First-principles data

tetragonal ZnTh$_{2}$ [I4/mcm]
functional: DFT-PBEsol
average volume per atom: 25.7 Å^3/atom
experimental value: volume 27.15 Å³/atom (diffraction)

orthorhombic Co$_{2}$Pt$_{4}$Ge$_{3}$ [Amm2]
functional: DFT-r2SCAN
DOS within ~0.2 eV of E$_{F}$: 0.336 states/eV per atom
spin polarization ratio near the Fermi energy: -50.59 %
highest spin moment of any atom: 1.387 μB

tetragonal Ni$_{2}$RbAs$_{2}$ [I4/mmm]
functional: SCAN
average volume per atom: 21.2 Å^3/atom

tetragonal NbZrCN [P4/mmm]
functional: DFT-HSE06
calculated band gap: 0.00 eV

natrotantite (Ta$_{4}$Na$_{2}$O$_{11}$)
functional: DFT-PBEsol
effective mass of electrons: 1.95 m_0

trigonal GeSi$_{5}$ [P3m1], (0001)-plane biaxial strain: +2.25%
functional: PET-OMat-S (machine-learned potential)
strain energy per atom: 12.60 meV per atom
⟨σ$_{∥}$⟩ (tension positive): 4.106 GPa

cubic Cu$_{2}$Ni$_{3}$Pd$_{5}$C$_{2}$ [F$\bar{4}$3m]
functional: DFT-PBE
unit-cell parameter a: 10.51 Å

orthorhombic SRO [Cmcm], under 10 GPa
functional: DFT-PBEsol
average volume per atom: 11.3 Å^3/atom
experimental value: SrRuO3 (Pnma) at ambient pressure: volume 12.08 Å³/atom (diffraction)